DFT results

Formula & Space group & Method & Calculated band gap [eV] & expt. \\
\hline
lead hafnium oxide & R3c, no. 161 & HSE06 & 4.06 & PbHfO3 (perovskite, Pbam): band gap = 3.4 eV (optical measurement) \\
Cd$_{10}$P$_{2}$O$_{4}$S$_{9}$F$_{4}$ & I-4, no. 82 & HSE06 & 2.31 & - \\
trilithium vanadate & P-43m, no. 215 & GW (G₀W₀@r²SCAN) & 6.75 & Li3VO4 (Pmn21): optical gap = 3.87 eV (single crystal, UV-visible transmission edge) \\
AgPb$_{2}$Nb$_{3}$O$_{10}$ & P3m1, no. 156 & HSE06 & 1.83 & - \\
beryllium monosulfide & R3m, no. 160 & HSE06+D3 & 4.66 & BeS (F-43m): band gap = 5.5 eV \\
SrSnAs$_{2}$ & R-3m, no. 166 & HSE06 & 0.00 & - \\
ordered GaSb$_{0.5}$P$_{0.5}$ & I-42d, no. 122 & DD-r²SCANH with spin-orbit coupling & 1.48 & - \\
Cd$_{2}$Pt$_{3}$S$_{8}$ & R-3m, no. 166 & r2SCAN & 0.34 & - \\
ZnSc$_{2}$Se$_{4}$ & P6$_{3}$mc, no. 186 & HSE06 & 1.49 & ZnSc2Se4 (Fd-3m): band gap = 1.35 eV (powder, diffuse reflectance) \\
CaNi$_{5}$Pt$_{42}$ & P-3m1, no. 164 & r2SCAN & 0.00 & - \\
CsSn$_{2}$Br$_{5}$ & I4/mcm, no. 140 & HSE06 with spin-orbit coupling & 3.02 & optical gap = 3.3 eV (powder, diffuse reflectance) \\
orthorhombic SrCuO$_{2}$ & - & HSE06 & 3.31 & band gap = 1.42 eV (single crystal, 300 K, polarized absorption) \\
Mg$_{6}$Cd$_{2}$Ti$_{4}$O$_{7}$ & P-3m1, no. 164 & r2SCAN & 0.00 & - \\
Na4CuAgAs2 & C2/m, no. 12 & HSE06 & 1.32 & - \\
LaAlSi2S6 & R3 & DD-RSH-CAM with spin-orbit coupling & 3.00 & - \\
Ba31YO31N & C2/m & r²SCAN0 & 2.68 & - \\
tellurium(IV) oxide & I4$_{1}$/a, no. 88 & HSE06 & 3.38 & TeO2 (amorphous): optical gap = 3.37 eV \\
Li$_{2}$WO$_{4}$·H$_{2}$O & P2$_{1}$, no. 4 & HSE06 & 6.84 & - \\
palladium disulfide & P2$_{1}$/c, no. 14 & HSE06 with spin-orbit coupling & 1.49 & PdS2 (Pbca): band gap = 0.8 eV (powder, upper end of quoted experimental range 0.7-0.8 eV) \\
wurtz-stannite Cu$_{2}$MgSiSe$_{4}$ & - & HSE06 & 2.11 & - \\
Hg$_{3}$(BF$_{4}$)$_{2}$F$_{4}$ & R-3, no. 148 & HSE06+D3 & 3.72 & - \\
MgCd$_{2}$BeS$_{4}$ & C222$_{1}$, no. 20 & HSE06 & 3.34 & - \\
GdSn$_{22}$TaO$_{48}$ & Cmm2, no. 35 & HSE06 & 3.03 & - \\
TlCu$_{12}$In$_{6}$Al$_{5}$S$_{24}$ & P1, no. 1 & r²SCANh & 1.49 & - \\